DFT results

[PBE] alpha-molybdenum ditelluride: calculated density = 6.94 g/cm³, energy relative to competing phases = -75 meV per atom, cohesive energy of the solid = 3.98 eV atom⁻¹ [experiment: density = 7.7 g/cm³ (hexagonal, 298 K), cohesive energy = 4.05 eV per atom (heats of formation)]
[r²SCAN] La3MnO3PTe (space group P4/nmm): calculated density = 6.09 g/cm³, energy relative to competing phases = 2 meV per atom, cohesive energy of the solid = 6.07 eV atom⁻¹
[r²SCAN] AgCl6Cs2Lu (space group Fm-3m): volume per atom = 30 Å³/atom
[r2SCAN+U] Co2Cu5O7 (space group C2/m): computed E_g = 1.0 eV
[r²SCAN] Ga2SnTe3 (space group R3m): net spin moment = 0.0 μB per atom
[r²SCAN] B2NiRh5Sc2 (space group P4/mbm): heat of formation = -0.7 eV atom⁻¹
[r²SCAN] As2MoP6 (space group C2/m): heat of formation = -0.2 eV atom⁻¹
[HSEsol] niobium trisulfide-I (space group P-1): heat of formation = -1.0 eV atom⁻¹
[r²SCAN] HfO3Yb (space group R3c): net spin moment = 0.0 μB per atom
[r²SCAN] CuO3Tl (space group R3c): volume per atom = 11 Å³/atom
[HSE06] BCl2KO3Zn2 (space group R32): computed E_g = 5.5 eV [experiment: optical gap = 6.42 eV (UV absorption edge)]
[r²SCAN] Cs4F3MnP (space group P4/nmm): net spin moment = 0.0 μB per atom
[r²SCAN] EuGaNi (space group Pnma): net spin moment = 0.0 μB per atom
[r2SCAN+rVV10] PbSc2Se4 (space group Cmcm): net spin moment = 0.0 μB per atom
[r2SCAN0] silicon dioxide (SiO2) (space group R32): heat of formation = -3.1 eV atom⁻¹ [experiment: SiO2 (alpha quartz, P3121): formation enthalpy = -3.146 eV/atom (single crystal, 298.15 K)]
[r2SCAN+U+rVV10] Cl6Cs2FeMn (space group P-3m1): heat of formation = -1.9 eV atom⁻¹
[an optimally tuned hybrid (PBE-based, with a spin-orbit correction)] PRuSe (space group P21/c): min. direct gap minus E_g (optimally tuned hybrid DFT) = 0.16 eV
[r2SCAN+rVV10] KTlCl4 (space group I-4): heat of formation = -1.4 eV atom⁻¹
[HSE06] ZnMoO4 (space group P63mc): computed E_g = 6.0 eV [experiment: ZnMoO4 (wolframite, P2/c): band gap = 3.22 eV]
[r2SCAN+rVV10] Cl2HSc (space group P63/mmc), gap: HSE06, wavelength: 589, thickness: 500: computed Kane energy E_P of the lowest direct interband transition = 4.32 eV
[PBE] Ge4Y3 (space group Cmcm), spin polarisation off: volume per atom = 22 Å³/atom
[HSE06] cadmium hafnate (CdHfO3) (space group Pnma): computed E_g (direct) = 4.04 eV, calculated density = 9.03 g/cm³, energy relative to competing phases = 13 meV per atom
[HSEsol] Br4HgLi2 (space group I-4): volume per atom = 28 Å³/atom
[r2SCAN+rVV10] YSiTe3 (space group P21/c): calculated density = 5.50 g/cm³, cohesive energy of the solid = 4.21 eV atom⁻¹
[r²SCAN] rock-salt iron mononitride: calculated density = 6.16 g/cm³, energy relative to competing phases = 215 meV per atom, cohesive energy of the solid = 4.65 eV atom⁻¹, electronic density of states at the Fermi level N(E_F) = 0.11 per eV per atom
[a learned potential, on slabs that it relaxed and DFT didn't] MnP-type rhodium silicide: average surface energy of the equilibrium crystal shape from slabs relaxed with a machine-learned potential rather than DFT = 2.30 J/m^2, fractional contribution of the dominant facet family to the Wulff surface area, using MLFF-relaxed rather than DFT-relaxed slabs = 32 %, equilibrium crystal shape (ECS) flatness (slabs relaxed by ML potential, not DFT) = 1.25, equilibrium morphology elongation (slabs optimised with an ML potential, not with DFT) = 1.02, equilibrium morphology sphericity (slabs optimised by ML potential, not by DFT) = 0.94
[r²SCAN] CaEuPb (space group Pnma): volume per atom = 34 Å³/atom
[RPBE] RbMnFeS3 (space group C2221), compare: mixture: RPBE equilibrium volume = 28.33 Å³/atom, E_form (GGA-RPBE) = -0.831 eV atom⁻¹, largest magnetic moment on any atom in GGA-RPBE = 3.10 μB
[r2SCAN+U] Cl4FeRb2 (space group I4/mmm): spin polarisation of the current along its most favourable direction = 0.0 %, largest altermagnetic band splitting = 0.00 eV, mean altermagnetic band splitting = 0.000 eV
[r²SCAN] Hf2Zr3N (space group R-3m): volume per atom = 20 Å³/atom
[r2SCANh] BaCa4S5 (space group C2/m): volume per atom = 25 Å³/atom
[r²SCAN] LuN3U2 (space group I4/mmm): heat of formation = -1.7 eV atom⁻¹